DFT results

Task: estimate the HSE result for monoclinic AsS2 (C2, monoclinic).
Answer: calculated lowest direct bandgap 2.83 eV and calculated electronic band gap Eg with SOC included 2.48 eV

Q: What does r2SCAN+rVV10 give for orthorhombic SbSI (antimony sulphoiodide) (Pnma, orthorhombic)?
A: The cell volume per atom is 33 Å3/atom.
Experimentally, it has a volume of 29.49 Å³/atom (diffraction).

Q: What does r²SCAN give for tetragonal ScFe3Rh4 (P4/mmm, tetragonal)?
A: The cell volume per atom is 14 Å3/atom.

Q: What does r²SCAN give for Nb2VMo8 (P1)?
A: The C24 is 0.1 GPa, the C25 is 24.5 GPa, the C26 is 15.7 GPa, the C34 is 0.2 GPa, the C35 is -24.5 GPa and the C36 is -15.9 GPa.

Task: estimate the r²SCAN result for monoclinic LaTaON2 (lanthanum tantalum oxynitride) (P21/c, monoclinic).
Answer: average partial charge on lanthanum by Bader partitioning 2.03 e, average partial charge on tantalum by Bader partitioning 2.71 e, average partial charge on oxygen by Bader partitioning -1.37 e and average partial charge on nitrogen by Bader partitioning -1.69 e

Task: estimate the HSE result for CoRhAs2 (P21/m).
Answer: calculated E_gap 0.0 eV

Q: What does r2SCAN+U give for Ca2NiSbO6 (P-1)?
A: The effective mass mn* for electrons 8° away from [10−1] is 3.0 m_0, the electron effective mass at 3° from the b axis is 4.0 m_0 and the effective mass mn* for electrons 25° away from [101] is 6.1 m_0.

Task: estimate the r²SCAN result for orthorhombic ordered HfGa0.5Al0.5 (Amm2, orthorhombic).
Answer: number of 3p electrons per aluminum atom in filled states 2.2 and occupied Al 3p band center relative to the Fermi level -3.00 eV

Task: estimate the r²SCAN result for orthorhombic SrNiAl2 (Cmcm, orthorhombic).
Answer: heat of formation -0.4 eV per atom

Task: estimate the r²SCAN result for Ce2CuScS5 (Cmc21).
Answer: electron DOS mass mde 1.2 m_0, effective conduction band density of states (300 K) 3.3e+19 cm^-3, energy separation to the next conduction band of the same spin 0.31 eV, energy of the opposite-spin conduction band minimum above the CBM 0.04 eV, valence-band hole effective mass 13 m_0 and effective hole mass for density of states calculations 6.4 m_0

Q: What does r2SCAN+U+rVV10 give for Fe2SnBr6Cl2 (P-3)?
A: The number of 3d electrons per iron atom in filled states is 5.9, the normalized first moment of the occupied Fe 3d projected density of states about the VBM is -5.91 eV, the number of 5s electrons per tin atom in filled states is 1.9, the normalized first moment of the occupied Sn 5s projected density of states about the VBM is -4.87 eV, the number of 5p electrons per tin atom in filled states is 1.4 and the number of 4p electrons per bromine atom in filled states is 5.4.

Q: What does r2SCAN+rVV10 give for triclinic Yb2Te5O13 (P-1, triclinic)?
A: The number of 5d electrons per ytterbium atom in filled states is 1.2, the normalized first moment of the occupied Yb 5d projected density of states about the VBM is -3.53 eV, the number of 4f electrons per ytterbium atom in filled states is 13, the normalized first moment of the occupied Yb 4f projected density of states about the VBM is -1.48 eV, the number of 5s electrons per tellurium atom in filled states is 1.4 and the normalized first moment of the occupied Te 5s projected density of states about the VBM is -8.14 eV.

Q: What does r2SCAN shifted to the HSE06 gap give for Ba4AgTa3O12 (Im-3m)?
A: The direct-transition absorption coefficient α(589 nm) is 0.00 per μm and the η_max of an ideal 0.5 μm thick solar cell (direct transitions only) is 4.6 %.

Q: What does r²SCAN give for tetragonal NaPtPS4 (I4/mcm, tetragonal)?
A: The ΔE_hull is 12 meV/atom, the atomisation energy per atom is 3.80 eV per atom, the density is 3.76 g/cm3 and the E_form (SOC) is -0.655 eV per atom.

Task: estimate the r2SCAN+rVV10 result for triclinic C9H17NO3 (P-1, triclinic).
Answer: heat of formation -0.4 eV per atom

Task: estimate the r²SCAN result for tetragonal Ca2Ni4GaAs3 (P-4m2, tetragonal).
Answer: shear modulus 46.5 GPa, Young's modulus (Y) 122 GPa, transverse contraction ratio 0.31, density 6.34 g/cm3, bulk modulus 109 GPa and universal anisotropy 0.33